Simulation summary

Within PBE+D3(BJ), Li2SnN2(10-11) surface (P-3m1) (5.0 Å film) (remark: doubtful: it includes the strain energy of another functional's geometry) is found to have a surface energy of 1.5 J/m². Within HSE06@PBE, a 2D form of 1T-hafnium diselenide (2 layers) is found to have an ionization energy of 5.9 eV. A (10-10) film of GaN (about 14 Å thick, with In for the outermost Ga) was studied in PBE+D3, where its ionization energy equals 4.6 eV. B1 scandium mononitride(001) surface (13.4 Å film) was studied in PET-OMAD-S (machine-learned potential), where its surface energy equals 1.4 J/m². Within LDA, zirconium titanate(001) surface (P2/c) (12.7 Å film) is found to have an electron affinity of 4.3 eV. BiAsSb2Se3Te3 (Pm) was studied in r2SCAN+rVV10 (remark: doubtful: it includes the strain energy of another functional's geometry), where its energy of mixing from Bi2Sb2Se3Te3 and As2Sb2Se3Te3 in the Cm structure equals 3.040 meV/atom. A neutral Si interstitial in Ge5Si (Imm2) (under -0.75% of biaxial strain in the (001) plane, 54-atom cell) was studied in PBEsol, where its largest shift of a host atom equals 0.131 Å. Within PBEsol, the (110) surface of tetragonal WSi2 (I4/mmm) (15.9 Å film) is found to have a work function of 4.4 eV. Experiment gives WSi2 (I4/mmm) a work function of 4.7 eV (approximate mid-value of reported values). Within PBE, the (001) surface of rutile-type ZrO2 (P42/mnm) (9.7 Å film) (remark: doubtful: it includes the strain energy of another functional's geometry) is found to have a surface energy of 1.5 J/m². When ZrO2 (amorphous) is measured, the mean surface energy is 0.7 J/m² (surface enthalpy, derived from experimental data). The (110) surface of GeSe2 (I-42d) (10.7 Å film) was studied in PET-MAD-S 1.6 (machine-learned potential), where its surface energy equals 0.5 J/m². The (110) surface of zinc-blende ZnS (F-43m) (9.5 Å film) was studied in PBE0@PBE, where its electron affinity equals 2.9 eV. Measurements on it find an electron affinity of 3.8 eV ((110) face, photoemission ionisation energy minus band gap). Within PBEsol, substitutional Si on the In site in InGaAl2O6 (R3) (1 in 4) is found to have a lattice constant a of 4.985 Å, a lattice constant c of 13.51 Å, a mean distance from the doped site to its 6 nearest neighbours of 1.874 Å and a change in volume per atom of -1.316 %.